First-principles data

r2SCAN gives Y4CoCu3 (space group Pmm2) an atomic volume of 21.2 Å3/atom.
r2SCAN predicts that InCuCa (space group P6̄2m) has an atomic volume of 22.0 Å3/atom.
r²SCAN+U+rVV10 gives CuMn2Br5 (space group Cm) an atomic volume of 31.4 Å3/atom.
r2SCAN gives RbSO₃F (space group Pnma) an atomic volume of 16.8 Å3/atom.
r²SCAN+rVV10 predicts that In₅CsTe₈ (space group C2/m) has an atomic volume of 34.8 Å3/atom.
r²SCAN+rVV10 gives C₃H₁₀I₃NO₃Pb (space group C2) an atomic volume of 15.2 Å3/atom. When C3H10I3NO3Pb (C2) is measured, the volume is 15.68 Å³/atom (293 K, diffraction).
r²SCAN+U predicts that Li2Ba2PuO6 (space group R-3m) has an atomic volume of 14.7 Å3/atom.
r2SCAN predicts that Zn₃Hf₅ (space group P4/mmm) has an atomic volume of 19.1 Å3/atom.
r2SCAN gives LaZnIn (space group P63/mmc) an atomic volume of 25.3 Å3/atom.
r2SCAN gives La2InAl (space group Imm2) an atomic volume of 28.7 Å3/atom.
r2SCAN gives LaPdAgSn2 (space group P4/nmm) an atomic volume of 23.6 Å3/atom.
r2SCAN gives NbVCo6 (space group R3m) an atomic volume of 11.4 Å3/atom.